DFT results

Formula & Symmetry & System & Method & Remark & net magnetization [Bohr magnetons per atom] & measured \\
\hline
CrMnTe2 & P-3m1 & - & DFT-PBE & - & 1.89 & - \\
IrNiO8Sr4 & Cmmm & - & PBE+U & - & 0.00 & - \\
Co2Rh & P-3m1 & +2% (0001) biaxial strain & DFT-PBEsol & - & 1.15 & - \\
CdCl2-type Cl2Ni & - & - & B3LYP & - & 0.67 & - \\
Ni2O4Zn & I4_1/a & - & DFT-r2SCAN & - & 0.29 & - \\
perovskite CrO3Y & - & (100)-plane biaxial strain: +2%, cell clamped out of plane & DFT-r2SCAN & not the ground state & 0.60 & - \\
Ba2FeO6V & Pmm2 & (100)-plane biaxial strain: -4.5%, cell clamped out of plane & DFT-PBEsol & - & 0.31 & - \\
GdO6SbSr2 & Fm-3m & - & PBE+U & - & 0.70 & - \\
SrMn3Ge4O12 & Im-3 & - & DFT-r2SCAN & - & 0.25 & - \\
PbSSe3V & P3m1 & in the VSnSSe3 lattice & PBE+D3(BJ) & - & 0.18 & - \\
Na2Cu2TeO6 & C2/m & - & DFT-PBEsol & - & 0.00 & - \\
TiFePt3Ni3 & P-4m2 & - & DFT-PBE & - & 0.66 & - \\
Ga2O6ScTi & R3 & - & DFT-PBEsol & - & 0.10 & - \\
CuAlCr4S8 & F-43m & at 12 GPa & DFT-PBE & - & 0.85 & - \\
MnO7P2 & P6_3/m & in the ferromagnetic phase & DFT (LDA) & - & 0.30 & - \\
FePd & Pm-3m & in the CoFe lattice & DFT-PBE & - & 1.64 & unstrained Fe0.5Pd0.5 (alloy, Fm-3m): saturation moment per atom 1.586 μB \\
Al2CuO4 spinel & - & - & DFT-r2SCAN & - & 0.14 & - \\
FeNi5 & P-3m1 & - & DFT-PBE & - & 0.95 & - \\
Fe2Co2Pd & I4mm & +1.5% biaxial strain in the (100) plane & DFT (LDA) & - & 1.74 & - \\
AlCr2NbSe6 & R3 & +1.5% (0001) biaxial strain & DFT-PBE & - & 0.41 & - \\
MoSn3S8 & R-3m & -2.4% biaxial strain in the (11-20) plane & DFT-PBE & - & 0.16 & - \\
Ca2MoNiO6 & Fm-3m & - & PBE+U & - & 0.00 & - \\
WVO4 & Cmmm & spins alternating (010) planes & DFT-PBE & - & 0.00 & - \\
ZrMo3Fe3Ge6 & Cmm2 & +1.2% shear strain between [010] and [100] & DFT-PBE & not the ground state & 0.54 & - \\
CaMnSi & P4/nmm & - & DFT-r2SCAN & - & 0.81 & - \\
MnFeCoPd & Amm2 & - & DFT-PBE & - & 2.18 & - \\
Ca3CrIr2O9 & Cmcm & - & DFT-r2SCAN & - & 0.13 & - \\
FeNi & P4mm & initial structure: P4mm & optB88-vdW & - & 1.56 & FeNi (alloy, Fm-3m): saturation moment per atom 1.64 μB (magnetic induction) \\
fcc CrH2 & - & - & DFT-PBE & not the ground state & 0.32 & - \\
Al10Ga2Mn2Tc & Cm & - & DFT-PBE & - & 0.10 & - \\
TiReS4 & P-6m2 & - & DFT (LDA) & - & 0.00 & - \\
VSnSe4 & - & sheet, -2% uniaxial strain in its plane, at right angles to a shortest lattice vector & DFT-PBEsol & doubtful & 0.10 & - \\